First-principles data

With DFT-PBE, we obtain for strontium tin telluride (SrSn3Te4) (Pm-3m) a Hill shear modulus of 22.44 GPa, an isotropic Young's modulus in the Voigt–Reuss–Hill (VRH) scheme of 56.34 GPa, a c11 of 101.1 GPa, a c12 of 6.99 GPa and a c44 of 12.98 GPa. With PET-OMat-S (machine-learned potential), we obtain for CSi14Sn (P-42m) a Hill shear modulus of 56.78 GPa, an isotropic Young's modulus in the Voigt–Reuss–Hill (VRH) scheme of 140.6 GPa, a c11 of 148.5 GPa, a c12 of 59.24 GPa, a c13 of 62.00 GPa and a c33 of 141.0 GPa. With DFT-PBE, we obtain for GeMg4O8Si (C2/m) a Hill shear modulus of 80.84 GPa, an isotropic Young's modulus in the Voigt–Reuss–Hill (VRH) scheme of 206.3 GPa, a Poisson's ratio (Hill) of 0.276, an aggregate compressional wave velocity VP of 8.347 km s⁻¹ and a transverse acoustic velocity vT in polycrystalline form of 4.641 km s⁻¹. Calculations on Hf2ZrTi2N5 (Cm) with PET-OMat-S (machine-learned potential) yield a Hill shear modulus of 136.0 GPa, an isotropic Young's modulus in the Voigt–Reuss–Hill (VRH) scheme of 346.4 GPa, a Poisson's ratio (Hill) of 0.274, an aggregate compressional wave velocity VP of 6.878 km s⁻¹, a transverse acoustic velocity vT in polycrystalline form of 3.838 km s⁻¹ and a ΘD (elastic) of 571.2 K. Calculations on potassium oxide (Fm-3m) with PET-MAD-S 1.6 (machine-learned potential) yield a Hill shear modulus of 15.70 GPa, an isotropic Young's modulus in the Voigt–Reuss–Hill (VRH) scheme of 39.96 GPa, a c11 of 68.62 GPa, a c12 of 9.57 GPa and a c44 of 10.00 GPa. With PBE+D3, we obtain for cadmium mercury selenide (CdHgSe2) (P3m1) (remark: doubtful) a Hill shear modulus of 11.24 GPa, an isotropic Young's modulus in the Voigt–Reuss–Hill (VRH) scheme of 31.32 GPa, a c11 of 64.36 GPa, a c12 of 44.75 GPa, a c13 of 36.17 GPa and a c33 of 75.40 GPa. With PET-OMAD-S (machine-learned potential), we obtain for AsGa3Sb2 (I-4m2) a Hill shear modulus of 30.04 GPa, an isotropic Young's modulus in the Voigt–Reuss–Hill (VRH) scheme of 75.77 GPa, a c11 of 98.44 GPa, a c12 of 20.72 GPa, a c13 of 39.37 GPa and a c33 of 79.84 GPa. Calculations on Ru2CSi (P21) with MACE-MPA-0 (machine-learned potential) yield a Hill shear modulus of 65.37 GPa and an isotropic Young's modulus in the Voigt–Reuss–Hill (VRH) scheme of 171.2 GPa. With DFT-r2SCAN, we obtain for N2OTi2 (Cmc2_1) a Hill shear modulus of 31.01 GPa, an isotropic Young's modulus in the Voigt–Reuss–Hill (VRH) scheme of 83.97 GPa, a Poisson's ratio (Hill) of 0.354, an aggregate compressional wave velocity VP of 6.954 km s⁻¹ and a transverse acoustic velocity vT in polycrystalline form of 3.306 km s⁻¹. Calculations on YPb3 intermetallic (Pm-3m) with MACE-MPA-0 (machine-learned potential) yield a Hill shear modulus of 12.44 GPa, an isotropic Young's modulus in the Voigt–Reuss–Hill (VRH) scheme of 34.37 GPa, a c11 of 58.16 GPa, a c12 of 43.27 GPa, a c44 of 17.55 GPa and a Poisson's ratio (Hill) of 0.381. Calculations on Y2InGaO6 (P-6m2) with MACE-MPA-0+D3(BJ) (machine-learned potential) yield a Hill shear modulus of 63.16 GPa, an isotropic Young's modulus in the Voigt–Reuss–Hill (VRH) scheme of 167.6 GPa, a c11 of 227.0 GPa, a c12 of 118.9 GPa, a c13 of 131.1 GPa and a c33 of 231.7 GPa. Calculations on cubic CsCdCl3 (Pm-3m) with PET-OMat-S (machine-learned potential) yield a Hill shear modulus of 14.25 GPa, an isotropic Young's modulus in the Voigt–Reuss–Hill (VRH) scheme of 36.74 GPa, a c11 of 52.18 GPa, a c12 of 17.35 GPa, a c44 of 12.46 GPa and a Poisson's ratio (Hill) of 0.289. Calculations on Fe2CoNi5 intermetallic (P4/mmm) with PET-OMat-S (machine-learned potential) yield a Hill shear modulus of 95.29 GPa, an isotropic Young's modulus in the Voigt–Reuss–Hill (VRH) scheme of 242.5 GPa, a c11 of 352.1 GPa, a c12 of 53.08 GPa, a c13 of 131.8 GPa and a c33 of 262.8 GPa. Experimentally, InP (F-43m) has a shear modulus of 34.3 GPa (isotropic average of measured elastic constants), a Young's modulus of 95 GPa (polycrystal), a C11 of 102.2 GPa (zinc-blende, single crystal, 298 K, average of three measurements, ultrasound velocity), a C12 of 57.6 GPa (cubic ZnS structure) and a C44 of 46 GPa (cubic ZnS structure). With DFT-r2SCAN, we obtain for ZB indium phosphide a Hill shear modulus of 34.61 GPa, an isotropic Young's modulus in the Voigt–Reuss–Hill (VRH) scheme of 88.89 GPa, a c11 of 98.51 GPa, a c12 of 53.74 GPa and a c44 of 46.35 GPa. With DFT (LDA), we obtain for Na3AsS4 (I-43m) a Hill shear modulus of 12.20 GPa, an isotropic Young's modulus in the Voigt–Reuss–Hill (VRH) scheme of 32.41 GPa, a c11 of 57.09 GPa, a c12 of 18.55 GPa and a c44 of 8.91 GPa. With CHGNet 0.3.0 (machine-learned potential), we obtain for Ba2PbO4 (I4/mmm) (on the lattice of Ba2SnO4) a Hill shear modulus of 36.08 GPa, an isotropic Young's modulus in the Voigt–Reuss–Hill (VRH) scheme of 99.04 GPa, a c11 of 207.1 GPa, a c12 of 81.35 GPa, a c13 of 97.18 GPa and a c33 of 200.8 GPa. With MACE-MPA-0+D3(BJ) (machine-learned potential), we obtain for Ga4SSe2Te (P3m1) a Hill shear modulus of 19.12 GPa, an isotropic Young's modulus in the Voigt–Reuss–Hill (VRH) scheme of 48.16 GPa, a c11 of 75.68 GPa, a c12 of 22.72 GPa, a c13 of 16.13 GPa and a c33 of 48.10 GPa. Calculations on Hf2Si3C5 (R3m) with PET-MAD-S 1.6 (machine-learned potential) yield a Hill shear modulus of 74.72 GPa, an isotropic Young's modulus in the Voigt–Reuss–Hill (VRH) scheme of 196.0 GPa, a c11 of 325.0 GPa, a c12 of 88.34 GPa, a c13 of 94.45 GPa and a c33 of 357.0 GPa. Calculations on indium gallium antimonide (InGaSb2) (P3m1) with PET-MAD-S 1.6 (machine-learned potential) yield a Hill shear modulus of 24.60 GPa, an isotropic Young's modulus in the Voigt–Reuss–Hill (VRH) scheme of 62.29 GPa, a c11 of 79.41 GPa, a c12 of 29.86 GPa, a c13 of 21.33 GPa and a c33 of 95.36 GPa. With DFT-PBE, we obtain for GeTiO3 (Pm-3m) a Hill shear modulus of 84.05 GPa, an isotropic Young's modulus in the Voigt–Reuss–Hill (VRH) scheme of 218.3 GPa, a c11 of 307.2 GPa, a c12 of 117.1 GPa and a c44 of 77.43 GPa. Calculations on tin silicide (SnSi5) (P3m1) with DFT-PBEsol yield a Hill shear modulus of 44.32 GPa, an isotropic Young's modulus in the Voigt–Reuss–Hill (VRH) scheme of 112.0 GPa, a c11 of 137.6 GPa, a c12 of 54.76 GPa, a c13 of 39.51 GPa and a c33 of 166.3 GPa. Measurements on ZnSe (F-43m) find a shear modulus of 29 GPa (polycrystal, 298 K), a Young's modulus of 70.3 GPa, a C11 of 87.2 GPa (zinc blende), a C12 of 50.6 GPa (295 K, ultrasonic pulse echo) and a C44 of 44 GPa (cubic, 293 K). With DFT (LDA), we obtain for zinc-blende ZnSe (F-43m) a Hill shear modulus of 31.60 GPa, an isotropic Young's modulus in the Voigt–Reuss–Hill (VRH) scheme of 82.72 GPa, a c11 of 98.29 GPa, a c12 of 59.13 GPa and a c44 of 43.55 GPa. With PET-OMAD-S (machine-learned potential), we obtain for In2Ga3Sb2As3 (Imm2) a Hill shear modulus of 25.11 GPa, an isotropic Young's modulus in the Voigt–Reuss–Hill (VRH) scheme of 64.93 GPa, a Poisson's ratio (Hill) of 0.293, an estimated Vickers hardness (empirical correlation) of 3.792 GPa, an aggregate compressional wave velocity VP of 3.932 km s⁻¹ and a transverse acoustic velocity vT in polycrystalline form of 2.128 km s⁻¹. Calculations on Pb3Si3CGe5 (P3m1) with PET-OMat-S (machine-learned potential) yield a Hill shear modulus of 26.59 GPa, an isotropic Young's modulus in the Voigt–Reuss–Hill (VRH) scheme of 68.16 GPa, a c11 of 86.22 GPa, a c12 of 29.25 GPa, a c13 of 35.83 GPa and a c33 of 95.93 GPa.